1. ordered IrIn0.2Al0.8 [#123]: PET-MAD-S 1.6 (machine-learned potential) lowest q = 0 optical phonon frequency ν_opt (minus sign if imaginary) 52.18 cm-1
2. ordered Hf0.5Zr0.5S1.75Se0.25 [#8], 2D sheet, 1 layer: HSE06+D3(BJ) E_vac − E_CBM 4.99 eV
3. ordered In0.4Al0.6P [#160]: PBEsol+D3(BJ) calculated smallest valence-to-conduction band gap at the same k-point 1.503 eV
4. NaYO2 [C2/c], neutral Na-on-Y antisite (site 2 of 2), 32-atom cell: LDA total spin moment per cell 2 μ_B, largest atomic spin magnetic moment 0.276 μ_B
5. ordered LaNiSb0.5P0.5 [#187], copper-on-nickel substitution (next to 3 Sb), 1 in 8: PBEsol density of electronic states g(E) within roughly 0.4 eV on either side of the Fermi level 0.626 states/eV per atom
6. Ba3NiO4 [#167], silicon-on-oxygen substitution (next to 1 Ni), 6.25% Si: HISS calculated maximum bandgap in the neighbourhood of the Fermi energy 1.768 eV, calculated energy of the lowest unoccupied state relative to the highest occupied state 1.768 eV, total spin moment per cell 8 μ_B, largest atomic spin magnetic moment 1.575 μ_B
7. BaAu2ZnIn [#119], (100) slab, 4.5 Å film: vdW-DF3-opt2 (remark: doubtful: it includes the strain energy of another functional's geometry) E_surf 0.81 J/m2
8. Ti2ZnN, (10-10) film, about 13 Å thick, with Hf for the outermost Ti: PBEsol density of electronic states g(E) within roughly 0.2 eV on either side of the Fermi level 0.576 states/eV per atom
9. Sr5Sn3 [#69], antimony-on-tin substitution (8-fold site), 1 in 12: r2SCAN+D3(BJ) substitutional energy -1.15 eV
10. TiRh2Sn [#139], (100) slab, 6.1 Å film: r2SCAN work function Φ 4.31 eV
11. Ta4GaGeC2 [#187]: SevenNet-l3i5 (machine-learned potential) average volume per atom 14.4 A^3/atom
12. Mg5AgZn2 [#69], copper-on-zinc substitution, 1 in 8: PBEsol substitutional energy -0.02 eV
13. Sr2Rh4BiSb3 [#21], tin-on-antimony substitution (5-fold site), 1 in 9: PBEsol density of electronic states g(E) within roughly 0.4 eV on either side of the Fermi level 0.658 states/eV per atom
14. Sc2Ge2Se5 [#8], neutral selenium vacancy defect (site 1 of 5), 36-atom cell: r2SCANh (remark: doubtful) calculated maximum bandgap in the neighbourhood of the Fermi energy 0.740 eV, calculated energy of the lowest unoccupied state relative to the highest occupied state 0.740 eV
15. L-Mg2NF: r2SCAN average volume per atom 10.9 A^3/atom [experiment: volume 11.00 Å³/atom (diffraction)]
16. Ba5As2 [#15], (001) slab, 12.9 Å film: r2SCAN density of electronic states g(E) within roughly 0.2 eV on either side of the Fermi level 0.784 states/eV per atom
17. Ti2Pd5 [#15], (001) slab, 3.5 Å film: PBEsol density of electronic states g(E) within roughly 0.2 eV on either side of the Fermi level 0.910 states/eV per atom
18. Zr3NbAl2C2 [#156], neutral aluminum vacancy defect (next to 6 Al, 3 Nb and 3 Zr), 32-atom cell: r2SCAN+SOC density of electronic states g(E) within roughly 0.4 eV on either side of the Fermi level 0.454 states/eV per atom
19. V3W2Al [#123], thallium-on-aluminum substitution, 1 in 4: r2SCAN (remark: doubtful: the average over energy may be far from the value at the Fermi level itself, and can even change the other way) density of electronic states g(E) within roughly 0.4 eV on either side of the Fermi level 0.785 states/eV per atom
20. ZrTe5 [#63], palladium-on-zirconium substitution, 1 in 6: rVV10 substitutional energy 3.31 eV
21. Mo2CrMn3 [R-3m], Ni substituting for Cr, 1 in 4: MACE-MPA-0 (machine-learned potential) substitutional energy -0.09 eV
22. Y2Ta2C3 [#12], (001) slab, 5.4 Å film: HSE12s density of electronic states g(E) within roughly 0.2 eV on either side of the Fermi level 0.517 states/eV per atom
23. ordered In0.4Ga0.6P0.4Sb0.6 [#8], magnesium-on-indium substitution (next to 2 P and 2 Sb), 1 in 6: r2SCAN lattice parameter along the a axis 14.10 Å, unit-cell parameter b 4.205 Å, unit cell dimension c 10.41 Å, average distance from the dopant site to its 4 nearest neighbors 2.662 Å, atomic volume change ΔΩ/Ω0 -0.608 %
24. ordered In0.75Ga0.25S [#6], neutral indium vacancy defect (site 1 of 3), 32-atom cell: HSE12s calculated energy of the lowest unoccupied state relative to the highest occupied state 0.980 eV, total spin moment per cell 1 μ_B, largest atomic spin magnetic moment 0.551 μ_B